DFT results

[DFT (PBE)] marcasite-type RuTe2: heat of formation = -0.35 eV atom⁻¹ [observed: RuTe2 (Pa-3): formation enthalpy -121.1 kJ/mol (powder, 298.15 K, Knudsen effusion mass spectrometry at 860-1030 K)]
[DFT (LDA)] Nb3V3Sn2 [R32], (0001) biaxial strain, ε = +1.6%: a-axis lattice constant = 7.343 Å, c lattice constant = 8.412 Å, theoretical density = 8.484 g/cm³, mean nearest-neighbour distance = 2.611 Å, minimum first-shell coordination distance d_min of Nb = 2.546 Å, longest Nb bond length in the first coordination shell = 3.196 Å
[hybrid DFT (HSE06)] SnO, 2D sheet, -1% equibiaxial in-plane strain: calculated bandgap = 3.23 eV
[GFN1-xTB (tight binding)] CoNiSi2 [Pmn21], -1% biaxial strain in the (001) plane: V/N = 12.7 Å^3/atom
[SevenNet-0 (machine-learned potential)] ordered W0.5Mo0.5O3 [P21], uniaxially strained by +2.25% along [100]: V/N = 14.6 Å^3/atom
[PET-MAD-S 1.6 (machine-learned potential)] PdCuAl2 [P-3m1]: heat of formation = -0.30 eV atom⁻¹
[DFT (r2SCAN)] Ag3SBr [Fmm2]: V/N = 22.4 Å^3/atom
[DFT (PBEsol)] Ta2O5 [P-1], on the lattice of V2O5: mean nearest-neighbour distance = 1.815 Å, average distance from the Ta site to its first coordination shell = 1.885 Å
[GFN1-xTB (tight binding)] Ge-IV, (111) biaxial strain, ε = -3%: calculated bandgap = 0.00 eV
[r2SCAN+rVV10] NaSb2NbO6 [P4mm] (remark: doubtful: it includes the strain energy of another functional's geometry): heat of formation = -1.80 eV atom⁻¹
[hybrid DFT (HSE06)] ScSbTe3, 2D sheet: ionization potential (IP) = 5.41 eV
[DFT (PBEsol)] WNi3GeSi3 [Pm]: V/N = 12.9 Å^3/atom
[DFT (r2SCAN)] Ga7P2As5 [R3m]: hole effective mass m_h* harmonically averaged over directions = 0.158 mₑ
[PET-OMat-S (machine-learned potential)] RbPbI2Br [Pmmm], relaxed from Pmmm: V/N = 46.5 Å^3/atom
[DFT (LDA)] hcp Sr [P63/mmc]: electronic DOS in a window of about ±0.2 eV centered on the Fermi energy = 0.952 states/eV per atom, average electron speed at the Fermi level = 2.199 10⁵ m/s
[SevenNet-l3i5 (machine-learned potential)] Li2Zn2GaSb [Pm]: heat of formation = -0.28 eV atom⁻¹